Crystal & Symmetry & System & Theory & Remark & Result & experiment \\
\hline
chalcopyrite silver aluminum selenide & - & - & r2SCAN+D3(BJ)-ATM & - & average volume per atom 24 Å^3/atom & volume = 23.83 Å³/atom (diffraction) \\
V2Ir3Si & P4/mmm & - & r2SCAN & - & D(E) averaged from about 0.2 eV below to about 0.2 eV above E$_{F}$ 0.598 states/eV per atom; Drude plasma energy ħω_p averaged over directions 5.173 eV; intraband plasma energy for polarisation parallel to the basal plane 5.513 eV; c-axis Drude plasma frequency 4.415 eV; orientation-averaged ρλ product 9.895 10⁻¹⁶ Ω m²; ρλ perpendicular to the c-axis 8.309 10⁻¹⁶ Ω m² & - \\
InYGe$_{2}$O$_{7}$ & C2, #5 & +2% biaxial strain in (001), no Poisson relaxation & HISS & - & calculated VBM–CBM gap 5.5 eV & - \\
Pt3In2Te2 & R-3m & - & LDA & doubtful: it includes the strain energy of another functional's geometry & formation energy from the elements -0.2 eV atom⁻¹ & - \\
AuMoZr$_{2}$ & P4/mmm, #123 & shear strain of +2.25% between the [100] and [001] directions & PBEsol+DMFT & - & calculated VBM–CBM gap 0.0 eV & - \\
galena (lead sulfide) & Fm-3m, #225 & [110] axis strained uniaxially by +0.5% & r2SCAN+SOC & - & E(ε) − E(0) 0.127 meV/atom; axial stress under uniaxial loading (tensile positive) 0.325 GPa & - \\
Ca2Ga4Se7S & Pm & - & r2SCAN & - & average volume per atom 25 Å^3/atom & - \\
SnCd$_{4}$GeO$_{8}$ & C2/m, #12 & +1.5% equibiaxial strain in (010) & PBEsol & - & lowest Γ-point phonon frequency excluding acoustic modes (imaginary reported as negative) 54.68 cm^-1 & - \\
Mg$_{2}$SrTeO$_{6}$ & R-3, #148 & under 7.5 GPa & r2SCAN & - & lowest Γ-point phonon frequency excluding acoustic modes (imaginary reported as negative) 102.4 cm^-1; orientationally averaged electronic relative permittivity ε$_{r}$,∞ 3.170; static refractive index n(0) averaged over directions 1.780; Δn (n$_{e}$ − n$_{o}$) 0.040 & - \\
Al$_{3}$AgSc$_{3}$Ge$_{2}$ & P-62m, #189 & - & PBEsol & - & average volume per atom 18 Å^3/atom & - \\
HgO$_{2}$ (mercury peroxide) & Pa-3, #205 & - & HSE06 & - & lowest Γ-point phonon frequency excluding acoustic modes (imaginary reported as negative) 50.86 cm^-1 & - \\
AuKS$_{3}$ & C2/c, #15 & - & HSEsol & - & calculated VBM–CBM gap 2.7 eV & - \\
Al$_{2}$GaInSb$_{4}$ & Cm, #8 & - & LDA & doubtful: the gap is so narrow that the bands may be inverted & harmonic average of the effective mass of holes over crystal directions 0.066 m_0 & - \\
GePbCSn & P-4m2, #115 & - & MACE-MPA-0 (machine-learned potential) & - & average volume per atom 23 Å^3/atom & - \\
SnSc$_{3}$ & P6$_{3}$/mmc, #194 & - & WC & - & D(E) averaged from about 0.2 eV below to about 0.2 eV above E$_{F}$ 1.828 states/eV per atom & - \\
RbCrF6 & R-3 & -2.4% biaxial strain in the (0001) plane & HSE06 & - & largest local spin magnetic moment μ$_{spin}$ 0.899 μB; E(ε) − E(0) 1.946 meV/atom; mean in-plane stress σ$_{∥}$ (positive = tensile) -0.729 GPa & - \\